{"formula": "NbN (niobium nitride)", "sg": "Fm3̄m", "lab value": "C44 = 117 GPa (295 K, neutron scattering), Poisson's ratio = 0.26 (sound velocity), Debye temperature = 363 K (calorimetric, heat capacity); NbN (hexagonal epsilon-NbN, P63/mmc): longitudinal speed of sound = 8.77 km/s (ceramic, 300 K, ultrasonic interferometry), transverse speed of sound = 4.91 km/s (ceramic, 300 K, ultrasonic interferometry)", "xc": "WC", "single-crystal elastic constant C44 [GPa]": 78.23, "Poisson's ratio (Voigt–Reuss–Hill average)": 0.322, "polycrystalline P-wave velocity [km/s]": 7.754, "transverse acoustic velocity vT in polycrystalline form [km/s]": 3.974, "Debye temperature from elastic constants [K]": 602.8}
{"formula": "TiTaO₄", "sg": "I4̄m2", "xc": "SevenNet-0 (machine-learned potential)", "single-crystal elastic constant C44 [GPa]": 31.15, "Poisson's ratio (Voigt–Reuss–Hill average)": 0.387, "polycrystalline P-wave velocity [km/s]": 5.481, "transverse acoustic velocity vT in polycrystalline form [km/s]": 2.350, "Debye temperature from elastic constants [K]": 339.6}
{"formula": "LiMgC₁₂", "sg": "P6/mmm", "xc": "PET-MAD-S 1.6 (machine-learned potential)", "single-crystal elastic constant C44 [GPa]": 14.16, "Poisson's ratio (Voigt–Reuss–Hill average)": 0.231}
{"formula": "LuAl₃O₆", "sg": "R3", "xc": "MACE-MPA-0 (machine-learned potential)", "single-crystal elastic constant C44 [GPa]": 98.54, "Poisson's ratio (Voigt–Reuss–Hill average)": 0.276, "polycrystalline P-wave velocity [km/s]": 7.389, "transverse acoustic velocity vT in polycrystalline form [km/s]": 4.109, "Debye temperature from elastic constants [K]": 637.7}
{"formula": "In₂PSb", "sg": "P4̄m2", "xc": "PET-MAD-S 1.6 (machine-learned potential)", "single-crystal elastic constant C44 [GPa]": 33.12, "Poisson's ratio (Voigt–Reuss–Hill average)": 0.295, "calculated Vickers hardness (empirical relation) [GPa]": 3.776, "polycrystalline P-wave velocity [km/s]": 4.039, "transverse acoustic velocity vT in polycrystalline form [km/s]": 2.176, "Debye temperature from elastic constants [K]": 232.6}
{"formula": "MnTi₂SnO₆", "sg": "R3", "xc": "SevenNet-0 (machine-learned potential)", "single-crystal elastic constant C44 [GPa]": 31.68, "Poisson's ratio (Voigt–Reuss–Hill average)": 0.348, "polycrystalline P-wave velocity [km/s]": 5.918, "transverse acoustic velocity vT in polycrystalline form [km/s]": 2.858, "Debye temperature from elastic constants [K]": 415.6}
{"formula": "RuAl₂", "sg": "I4/mmm", "lab value": "RuAl2 (orthorhombic TiSi2 type, Fddd): Debye temperature = 520 K (ceramic, from elastic constants, ultrasonic pulse echo)", "xc": "PET-OMat-S (machine-learned potential)", "single-crystal elastic constant C44 [GPa]": 154.5, "Poisson's ratio (Voigt–Reuss–Hill average)": 0.235, "polycrystalline P-wave velocity [km/s]": 7.123, "transverse acoustic velocity vT in polycrystalline form [km/s]": 4.192, "Debye temperature from elastic constants [K]": 573.7}
{"formula": "ZnSiPAs", "sg": "P3m1", "xc": "PET-OMAD-S (machine-learned potential)", "single-crystal elastic constant C44 [GPa]": 32.47}
{"formula": "InGaN₂", "sg": "P3m1", "xc": "PET-OMat-S+D3(BJ) (machine-learned potential)", "single-crystal elastic constant C44 [GPa]": 65.06, "Poisson's ratio (Voigt–Reuss–Hill average)": 0.273, "calculated Vickers hardness (empirical relation) [GPa]": 11.57, "polycrystalline P-wave velocity [km/s]": 6.153, "transverse acoustic velocity vT in polycrystalline form [km/s]": 3.438, "Debye temperature from elastic constants [K]": 477.2}
{"formula": "RuCo2Ni", "sg": "P4/mmm", "xc": "PET-OMat-S (machine-learned potential)", "remark": "not the ground state", "single-crystal elastic constant C44 [GPa]": 160.2, "Poisson's ratio (Voigt–Reuss–Hill average)": 0.241, "polycrystalline P-wave velocity [km/s]": 5.662, "transverse acoustic velocity vT in polycrystalline form [km/s]": 3.309, "Debye temperature from elastic constants [K]": 482.8}
{"formula": "AuCuSn2", "sg": "P-3m1", "xc": "PET-OMAD-S (machine-learned potential)", "single-crystal elastic constant C44 [GPa]": 36.33}
{"formula": "InGaAl₂S₆", "sg": "R3", "xc": "MACE-MPA-0 (machine-learned potential)", "single-crystal elastic constant C44 [GPa]": 23.31, "Poisson's ratio (Voigt–Reuss–Hill average)": 0.342, "polycrystalline P-wave velocity [km/s]": 5.810, "transverse acoustic velocity vT in polycrystalline form [km/s]": 2.846, "Debye temperature from elastic constants [K]": 356.0}
{"formula": "Ti2AuCuSi4", "sg": "P-4m2", "xc": "PET-MAD-S 1.6 (machine-learned potential)", "single-crystal elastic constant C44 [GPa]": 84.67}
{"formula": "InAl₂Sb₃", "sg": "P3m1", "xc": "MACE-MPA-0 (machine-learned potential)", "single-crystal elastic constant C44 [GPa]": 18.66, "Poisson's ratio (Voigt–Reuss–Hill average)": 0.299, "calculated Vickers hardness (empirical relation) [GPa]": 3.249, "polycrystalline P-wave velocity [km/s]": 4.022, "transverse acoustic velocity vT in polycrystalline form [km/s]": 2.152, "Debye temperature from elastic constants [K]": 225.8}
{"formula": "Ba₂RuSnO₆", "sg": "P4/mmm", "xc": "SevenNet-l3i5 (machine-learned potential)", "single-crystal elastic constant C44 [GPa]": 76.36}
{"formula": "Mg₂SbBr", "sg": "R3m", "xc": "SevenNet-0+D3(BJ) (machine-learned potential)", "remark": "doubtful: it relaxed to a cell whose proportions differ from the given one's by over 8%", "single-crystal elastic constant C44 [GPa]": 5.59, "Poisson's ratio (Voigt–Reuss–Hill average)": 0.393}
{"formula": "TaSi₅C₆", "sg": "P31m", "xc": "PET-OMat-S (machine-learned potential)", "single-crystal elastic constant C44 [GPa]": 116.6, "Poisson's ratio (Voigt–Reuss–Hill average)": 0.227, "polycrystalline P-wave velocity [km/s]": 8.728, "transverse acoustic velocity vT in polycrystalline form [km/s]": 5.185, "Debye temperature from elastic constants [K]": 766.7}
{"formula": "Ga₅P₃As₂", "sg": "R3m", "xc": "MACE-MPA-0 (machine-learned potential)", "single-crystal elastic constant C44 [GPa]": 36.15}
{"formula": "Al₃P₂As", "sg": "P3m1", "xc": "GFN1-xTB (tight binding)", "single-crystal elastic constant C44 [GPa]": 29.72, "Poisson's ratio (Voigt–Reuss–Hill average)": 0.287, "calculated Vickers hardness (empirical relation) [GPa]": 5.200, "polycrystalline P-wave velocity [km/s]": 6.407, "transverse acoustic velocity vT in polycrystalline form [km/s]": 3.501, "Debye temperature from elastic constants [K]": 418.3}
{"formula": "Cd₂PbP₂", "sg": "P4̄m2", "case": "at the lattice parameters of Mg₂PbP₂", "xc": "PET-MAD-S 1.6 (machine-learned potential)", "single-crystal elastic constant C44 [GPa]": 4.74}
{"formula": "RbPb₂AsBr₂", "sg": "P6̄m2", "xc": "PET-OMat-S (machine-learned potential)", "single-crystal elastic constant C44 [GPa]": 12.75, "Poisson's ratio (Voigt–Reuss–Hill average)": 0.316, "polycrystalline P-wave velocity [km/s]": 2.584, "transverse acoustic velocity vT in polycrystalline form [km/s]": 1.342, "Debye temperature from elastic constants [K]": 136.7}
{"formula": "Ir₄GeSi₃", "sg": "R3", "xc": "MACE-MPA-0 (machine-learned potential)", "single-crystal elastic constant C44 [GPa]": 84.49}
{"formula": "B2 cobalt aluminide", "sg": "Pm3̄m", "lab value": "Debye temperature = 630 K (calorimetric, adiabatic low-temperature calorimetry)", "xc": "GGA-PBEsol", "single-crystal elastic constant C44 [GPa]": 153.0, "Poisson's ratio (Voigt–Reuss–Hill average)": 0.249, "polycrystalline P-wave velocity [km/s]": 7.480, "transverse acoustic velocity vT in polycrystalline form [km/s]": 4.325, "Debye temperature from elastic constants [K]": 636.3}
{"formula": "Cu₂SiO₄", "sg": "I4₁/amd", "xc": "MACE-MPA-0 (machine-learned potential)", "remark": "doubtful: it relaxed to a cell whose proportions differ from the given one's by over 8%", "single-crystal elastic constant C44 [GPa]": 29.21, "Poisson's ratio (Voigt–Reuss–Hill average)": 0.310, "polycrystalline P-wave velocity [km/s]": 5.605, "transverse acoustic velocity vT in polycrystalline form [km/s]": 2.940, "Debye temperature from elastic constants [K]": 431.4}
{"formula": "TiN (titanium nitride)", "lab value": "C44 = 170 GPa (cubic), Poisson's ratio = 0.25, longitudinal speed of sound = 9.4 km/s (Brillouin scattering), transverse speed of sound = 5.72 km/s (Brillouin scattering), Debye temperature = 636 K (rock-salt (B1))", "xc": "LAK", "single-crystal elastic constant C44 [GPa]": 165.3, "Poisson's ratio (Voigt–Reuss–Hill average)": 0.223, "polycrystalline P-wave velocity [km/s]": 10.01, "transverse acoustic velocity vT in polycrystalline form [km/s]": 5.977, "Debye temperature from elastic constants [K]": 921.6}
{"formula": "Ga6N3AsP2", "sg": "P31m", "xc": "PET-OMat-S (machine-learned potential)", "single-crystal elastic constant C44 [GPa]": 41.76}
{"formula": "CaZn3O4", "sg": "P3m1", "xc": "SevenNet-l3i5 (machine-learned potential)", "single-crystal elastic constant C44 [GPa]": 12.28, "Poisson's ratio (Voigt–Reuss–Hill average)": 0.399, "polycrystalline P-wave velocity [km/s]": 5.535, "transverse acoustic velocity vT in polycrystalline form [km/s]": 2.266, "Debye temperature from elastic constants [K]": 319.4}
{"formula": "CoPtCu", "sg": "I4mm", "xc": "MACE-MPA-0 (machine-learned potential)", "single-crystal elastic constant C44 [GPa]": 104.0, "Poisson's ratio (Voigt–Reuss–Hill average)": 0.306, "polycrystalline P-wave velocity [km/s]": 4.563, "transverse acoustic velocity vT in polycrystalline form [km/s]": 2.414, "Debye temperature from elastic constants [K]": 340.7}
{"formula": "wurtzite indium antimonide", "lab value": "InSb (F-43m): Poisson's ratio = 0.298 (isotropic average of measured elastic constants), Knoop hardness = 220 kgf/mm² (25 g load, orientation-dependent), longitudinal speed of sound = 3.59 km/s (293 K), transverse speed of sound = 1.91 km/s (293 K), Debye temperature = 200 K (calorimetric, limit at 0 K)", "xc": "MACE-MPA-0+D3(BJ) (machine-learned potential)", "single-crystal elastic constant C44 [GPa]": 16.34, "Poisson's ratio (Voigt–Reuss–Hill average)": 0.324, "calculated Vickers hardness (empirical relation) [GPa]": 2.666, "polycrystalline P-wave velocity [km/s]": 3.458, "transverse acoustic velocity vT in polycrystalline form [km/s]": 1.766, "Debye temperature from elastic constants [K]": 180.6}
{"formula": "geikielite (magnesium titanate)", "sg": "R3̄", "lab value": "longitudinal speed of sound = 8.38 km/s (ilmenite structure, polycrystal), transverse speed of sound = 4.49 km/s (ilmenite structure, polycrystal), Debye temperature = 687 K (from elastic constants, from the density and sound velocities measured by Liebermann)", "xc": "PET-OMat-S (machine-learned potential)", "single-crystal elastic constant C44 [GPa]": 73.78, "Poisson's ratio (Voigt–Reuss–Hill average)": 0.277, "polycrystalline P-wave velocity [km/s]": 8.452, "transverse acoustic velocity vT in polycrystalline form [km/s]": 4.692, "Debye temperature from elastic constants [K]": 709.5}
{"formula": "W2MoO9", "sg": "P4/mmm", "xc": "PET-OMat-S (machine-learned potential)", "single-crystal elastic constant C44 [GPa]": 73.82, "Poisson's ratio (Voigt–Reuss–Hill average)": 0.244, "polycrystalline P-wave velocity [km/s]": 8.055, "transverse acoustic velocity vT in polycrystalline form [km/s]": 4.686, "Debye temperature from elastic constants [K]": 639.1}
{"formula": "RbCu₄Te₃", "sg": "P4/mmm", "xc": "PET-MAD-S 1.6 (machine-learned potential)", "single-crystal elastic constant C44 [GPa]": 8.27, "Poisson's ratio (Voigt–Reuss–Hill average)": 0.390, "polycrystalline P-wave velocity [km/s]": 2.832, "transverse acoustic velocity vT in polycrystalline form [km/s]": 1.202, "Debye temperature from elastic constants [K]": 140.6}